Calculated properties

According to r2SCAN, Sn4NiIr in R-3m has an E_form of -0.2 eV per atom.
At the GAM level, ZnHg4Se2Te3 in R3m shows a G_VRH of 11.26 GPa, a Young's modulus E in the Hill approximation of 30.02 GPa, a C11 of 45.08 GPa, a C12 of 23.93 GPa, a C13 of 18.76 GPa and a C33 of 56.28 GPa.
According to BEEF-vdW, phi-In2Ag in I4/mcm (at 2 gigapascals) has an atomic volume of 23 A^3/atom. When In2Ag (I4/mcm) at ambient pressure is measured, the volume is 22.17 Å³/atom (diffraction).
According to PBEsol, GaCdInF6 in P312 (+2.4% biaxial strain parallel to (0001)) has an atomic volume of 17 A^3/atom.
According to HSEsol+SOC, Sn2Pt3Sr in P6/mmm has a lowest Γ-point phonon frequency excluding acoustic modes (imaginary reported as negative) of -37.74 cm^-1.
At the r2SCAN+rVV10 level, ordered Sc0.4Al0.6N in Imm2 shows an atomic volume of 12 A^3/atom.
At the HSE06 level, AlSnRbF6 in P1 (in the CsSnAlF6 lattice) shows a calculated Eg of 5.6 eV.
At the PBEsol level, Al2MgSe4 in Cccm (remark: doubtful) shows a hole effective mass mh* harmonically averaged over directions of 0.513 m_e.
At the GFN1-xTB (tight binding) level, Sn4SiGe5 in R3m shows a C44 of 18.62 GPa, a VRH Poisson's ratio of 0.343, a Vickers hardness predicted by an empirical model of 2.996 GPa, a longitudinal sound speed in the polycrystalline material of 3.995 km/s, a vt (polycrystal) of 1.952 km/s and an elastic Debye temperature θD of 215.9 K.
At the r2SCAN level, AgY2Mg in P4/mmm shows an in-plane ρλ product of 13.27 10⁻¹⁶ Ω m² and a c-axis resistivity–mean free path product of 18.17 10⁻¹⁶ Ω m².
According to PBEsol, ordered Zn0.25Hg0.75S in Amm2 has an atomic volume of 25 A^3/atom.
At the r2SCAN level, InNaSeTe in I212121 (remark: without LO-TO splitting) shows a highest optical phonon frequency at Γ of 205 cm^-1.
At the r2SCAN level, YAg2GaSi in Cmcm shows an E_form of -0.4 eV per atom.
At the r2SCAN level, AlP in P-6m2 shows an atomic volume of 17 A^3/atom.
According to optB88-vdW, PtGe3Se4Te4 in Cm (remark: doubtful: it includes the strain energy of another functional's geometry) has an E_form of -0.1 eV per atom.
According to SevenNet-l3i5 (machine-learned potential), RhIrScMg in F-43m has an atomic volume of 16 A^3/atom.
At the vdW-DF2 level, SnTaHfSe6 in P3m1 shows an atomic volume of 28 A^3/atom.
At the r2SCAN+D3(BJ)-ATM level, TiAl2CaO6 in R3 (remark: doubtful: it includes the strain energy of another functional's geometry) shows an E_form of -3.3 eV per atom.
At the r2SCAN level, GaZnAu2La in I-4m2 shows a theoretical density of 10.56 g/cm³, a mean nearest-neighbor separation of 2.745 Å, a cell length a of 4.351 Å, a cell parameter along the c axis of 11.10 Å and an average La-site bond length (16 nearest neighbors) of 3.446 Å.
At the r2SCAN level, SrCd2Br5Cl in Cm (remark: doubtful) shows a hole effective mass mh* harmonically averaged over directions of 2.636 m_e.
According to r2SCAN, La2In3GaAl4 in Amm2 has a density of states N(E) averaged over approximately EF ± 0.4 eV of 0.456 states/eV per atom, a highest Gamma-point phonon wavenumber of the calculated cell of 282.2 cm^-1 and an excess enthalpy over a mechanical mixture of I4/mmm LaGa2Al2 and I4/mmm LaIn2Al2 of -0.937 meV atom⁻¹.
At the HSE12s+SOC level, RhPt3 in Pm-3m (at 6 gigapascals) shows a calculated Eg of 0.0 eV.
According to MACE-MPA-0 (machine-learned potential), NbBiCa2O6 in C2/m has a B0 of 128 GPa.
At the PBEsol level, RuOsBaO6 in P312 (remark: doubtful) shows a density of states N(E) averaged over approximately EF ± 0.2 eV of 0.387 states/eV per atom, a G_VRH of 33.16 GPa, a Young's modulus E in the Hill approximation of 89.34 GPa, a C11 of 198.8 GPa, a C12 of 127.5 GPa and a C13 of 61.46 GPa.
At the r2SCAN+rVV10 level, TiSnS4 in P3m1 (-3% biaxial strain in the (0001) plane, other dimensions held) shows a strain energy of 23.19 meV atom⁻¹ and an average in-plane stress (σxx + σyy)/2 (tensile > 0) of -6.173 GPa.
According to r2SCAN, SnCa2Se2S in Imm2 has an atomic volume of 26 A^3/atom.
At the PBEsol+SOC level, Mn3Be3Se4Te2 in P3m1 (remark: not the ground state) shows a calculated Eg of 0.0 eV.
At the PBEsol level, RhKSe2 in P-3m1 (remark: doubtful) shows a static k value of 14.
At the r2SCAN level, Ca2Ta2O7 in C2/m shows an atomic volume of 16 A^3/atom. Experimentally, Ca2Ta2O7 (Fd-3m) has a volume of 12.67 Å³/atom (diffraction).
According to BEEF-vdW, In2Ba3O6 in I4/mmm (-2% biaxial strain parallel to (110)) has a strain energy of 8.762 meV atom⁻¹ and an average in-plane stress (σxx + σyy)/2 (tensile > 0) of -3.790 GPa.
According to BLYP+D3(BJ), GaNaAs in C2/m (at 6 gigapascals) has an atomic volume of 20 A^3/atom.
According to PBEsol, Mo4B2SnGe in P-6m2 has a density of states N(E) averaged over approximately EF ± 0.2 eV of 0.503 states/eV per atom, a G_VRH of 97.70 GPa, a Young's modulus E in the Hill approximation of 253.0 GPa, a C11 of 309.3 GPa, a C12 of 125.1 GPa and a C13 of 166.6 GPa.